Computed values

Task: estimate the DFT (r2SCAN) result for Hf2Nb2C3 (C2/m).
Answer: volume 13 Å³/atom

Q: What does DFT (r2SCAN) give for Na1 Sb1 Se2 (I41/amd, No. 141) (no spin)?
A: The volume is 25 Å³/atom.

Q: What does hybrid DFT (HSE06) give for Al1 N1 O2 Zn2 (Imm2, No. 44)?
A: The volume is 11 Å³/atom.

Q: What does hybrid DFT (HSE06) give for Ca5 O15 Ta4 (P-3c1, No. 165)?
A: The volume is 13 Å³/atom.

Q: What does r2SCAN+U give for Ba1 Mn8 O16 (P2/c, No. 13)?
A: The volume is 11 Å³/atom.

Task: estimate the DFT (r2SCAN) result for BaMg2 (P63/mmc).
Answer: volume 34 Å³/atom
Measurements on it find a volume of 34.16 Å³/atom (diffraction).

Q: What does hybrid DFT (HSE06) give for Al8 Ca8 O19 (Cm, No. 8)?
A: The volume is 12 Å³/atom.

Task: estimate the r2SCAN+rVV10 result for Cu2 Er1 Sc1 Te4 (P3m1, No. 156).
Answer: volume 26 Å³/atom

Task: estimate the DFT (r2SCAN) result for HfNiRh2 (P4/mmm).
Answer: volume 14 Å³/atom

Task: estimate the DFT (r2SCAN) result for Fe2 Ge2 Th1 (I4/mmm, No. 139) (no spin).
Answer: volume 17 Å³/atom

Q: What does DFT (r2SCAN) give for Cd1 Pd1 (P4/mmm, No. 123)?
A: The volume is 17 Å³/atom.
When it is measured, the volume is 16.64 Å³/atom (diffraction).

Q: What does DFT (r2SCAN) give for C8 He1 V8 (Imm2, No. 44) (no spin)?
A: The volume is 9 Å³/atom.